DFT results

As measured, SnS2 (P-3m1) has an electron affinity of 4.24 eV. PBE+D3(BJ) predicts that a sheet of 2H-SnS2 (P-3m1) (3 layers) has an E<sub>vac</sub> − E<sub>CBM</sub> of 5.2 eV. PBE predicts that Ir substituting for Pt (6-fold site) in KPt2Se3 (R-3m) (1 in 8) has a lattice constant a of 7.525 Å, a lattice constant c of 19.63 Å, an average distance from the dopant site to its 6 nearest neighbors of 2.527 Å and a relative variation of the volume per atom of -0.474 %. PBE gives ordered PtSi<sub>0.75</sub>Ge<sub>0.25</sub> (No. 6) (biaxially strained by -3% in the ordered crystal's own (001) plane) a lattice constant a of 5.538 Å, a unit cell dimension b of 3.539 Å and a lattice constant c of 6.250 Å. r2SCAN+D3(BJ) gives an isolated sheet of In<sub>2</sub>GaSeS<sub>3</sub> (No. 156) (2-layer stack) an average nearest-neighbour interatomic distance of 2.454 Å, a vertical distance between the top and bottom atoms of 22.55 Å and an average interlayer spacing of 12.83 Å. PBE gives the (010) face of beta-ZrSi (film 5.0 angstroms in thickness) a work function of 3.3 eV. HSE06@PBE gives an isolated sheet of 1T-SnSSe (3-layer stack) (remark: doubtful) an E<sub>vac</sub> − E<sub>CBM</sub> of 5.6 eV. LDA gives the (11-20) surface of AuAgIn (R3m) (4.7 Å film) a surface energy per unit area of 1.2 J m⁻². r2SCAN predicts that Sr2ZrTiO6 (P4/mmm) has a density ρ of 5.190 g/cc, an average nearest-neighbour interatomic distance of 2.151 Å, a lattice constant a of 5.688 Å, a lattice constant c of 4.058 Å and a mean bond length at the Sr site for 12-fold coordination of 2.853 Å. PBE0 predicts that Pb<sub>4</sub>HfZrTi<sub>2</sub>O<sub>12</sub> (No. 44) (remark: doubtful: it includes the strain energy of another functional's geometry) has an alloy formation enthalpy from the Amm2 parent compounds Pb<sub>2</sub>ZrTiO<sub>6</sub> and Pb<sub>2</sub>HfTiO<sub>6</sub> of 0.188 meV per atom. PBEsol gives the (11-20) face of CoCu (No. 187) (film 6.1 angstroms in thickness) an average nearest-neighbour interatomic distance of 2.353 Å, a slab thickness d between the centres of the outermost atoms of 4.901 Å and a shortest interatomic distance of 2.273 Å. MS2 gives the (10-10) surface of hcp Al (P63/mmc) (7.4 Å film) an electronic density of states near the Fermi level (within about 0.4 eV) of 0.459 states/eV per atom. PBEsol gives the (11-20) face of ordered Ga<sub>0.5</sub>Al<sub>0.5</sub>P (No. 160) (film 3.9 angstroms in thickness) an E<sub>vac</sub> − E<sub>VBM</sub> of 5.8 eV. HSE06 gives CsCd<sub>4</sub>P<sub>3</sub> (No. 166) a calculated minimum direct band gap of 0.640 eV. As measured, RuAl (Pm-3m) has a formation enthalpy of -109 kJ/mol (calorimetry). PBEsol gives B2 RuAl (Pm-3m) a formation energy from the elements of -0.6 eV per atom. Measurements on Hf0.5Ti0.5O2 (orthorhombic, Pbcn) find an optical gap of 3.42 eV (film, annealed, indirect allowed transition, XPS Hf:Ti 0.38:0.62, optical absorption). HSEsol predicts that the (110) face of ordered Hf<sub>0.5</sub>Ti<sub>0.5</sub>O<sub>2</sub> (No. 109) (film 4.7 angstroms in thickness) has a calculated electronic band gap of 5.5 eV. MACE-MPA-0 (machine-learned potential) predicts that SrCaTi<sub>2</sub>O<sub>6</sub> (No. 121) has a formation energy from the elements of -3.3 eV per atom.